LiEu2IrO6 (P21/c): theory against experiment

Volume
- calculated, DFT-r2SCAN: 11.77 Å³/atom
- calculated, DFT-PBE: 12.11 Å³/atom
- expt.: 11.73 Å³/atom (diffraction)